1. Ca₂CuO₃ [No. 71], -2% biaxial strain in the (100) plane: hybrid DFT (HSE06) V/N 12.1 Å3/atom [experiment: unstrained Ca2CuO3 (Immm): volume 12.56 Å³/atom (diffraction)]
2. Br₂Sn [No. 12], -1.5% uniaxial strain along [100]: r2SCAN+rVV10 V/N 31.1 Å3/atom
3. AsIn₄NP₂ [No. 8]: MACE-MPA-0 (machine-learned potential) V/N 23.9 Å3/atom
4. As₂GaIn [No. 8]: DFT (r2SCAN) V/N 25.5 Å3/atom